DFT results

cubic TiBaO$_{3}$ (Pm$\bar{3}$m) ((001) biaxial strain, ε = +1.2%) was studied in GW (G₀W₀@PBE), where its computed E$_{gap}$ equals 2.93 eV. In experiments on unstrained TiBaO3 (Pm-3m), the band gap is 3.41 eV (thermal gap from high-temperature equilibrium conductivity (above 600 C), conductivity minimum vs PO2).

MnTe (Fm-3m) was studied in hybrid DFT (HSE06) (remark: not the ground state), where its computed E$_{gap}$ equals 0.00 eV. In the lab, MnTe (P63/mmc) shows a band gap of 1.3 eV (approximate).

NiIn$_{4}$ intermetallic (Ccce) ((001) biaxial strain, ε = -1%) was studied in DFT (PBEsol), where its computed E$_{gap}$ equals 0.00 eV.

Within DFT (PBE), Cu2ScGaO4 (P-3m1) is found to have a computed E$_{gap}$ of 1.10 eV.

ScIn2GaO6 (R3) (+1.5% biaxial strain in the (10-10) plane) was studied in RPBE, where its computed E$_{gap}$ equals 2.41 eV.

SrO$_{2}$ (strontium oxide) (I4/mmm) was studied in DFT (PBE), where its computed E$_{gap}$ equals 3.00 eV.

Within RPBE, HfZr$_{3}$O$_{8}$ (hafnium zirconium oxide) (I$\bar{4}$2m) ((001) biaxial strain, ε = -2.4%) is found to have a computed E$_{gap}$ of 4.19 eV.

Within PBEsol0, zinc-blende ZnS (F-43m) is found to have a computed E$_{gap}$ of 3.83 eV. In experiments on ZnS (F-43m), the band gap is 3.7 eV (sphalerite, 0 K).

Within B3PW91, Ge$_{3}$Si (P3m1) ((0001) biaxial strain, ε = -1.5%) is found to have a computed E$_{gap}$ of 1.14 eV.

Within DFT (PBEsol), cubic perovskite CoCaO$_{3}$ (at 8 gigapascals) is found to have a computed E$_{gap}$ of 0.00 eV.

WMoO$_{6}$ (tungsten molybdenum oxide) (Pm) (shear strain of +0.75% between the [100] and [010] directions) was studied in GLLB-SC, where its computed E$_{gap}$ equals 2.87 eV.

Within DFT (PBEsol), LiCuSi2 (Cmcm) is found to have a computed E$_{gap}$ of 0.00 eV.

Within HSE06@PBE, Pb$_{2}$OS (P$\bar{4}$m2) is found to have a computed E$_{gap}$ of 0.91 eV.

Within HSE06@PBE, Cd$_{2}$HgS$_{3}$ (cadmium mercury sulfide) (Imm2) (biaxially strained by -2.25% in the (001) plane, cell otherwise fixed) is found to have a computed E$_{gap}$ of 1.53 eV.

Within DFT (PBE), anatase TiO$_{2}$ (shear strain of +3% between the [110] and [001] directions) is found to have a computed E$_{gap}$ of 2.16 eV. Experiment gives unstrained TiO2 (anatase, I41/amd) a band gap of 3.21 eV (powder, UV-vis diffuse reflectance).

Ru2N (R-3m) (+1.8% shear strain between [0001] and [1-100]) was studied in DFT (PBEsol), where its computed E$_{gap}$ equals 0.00 eV.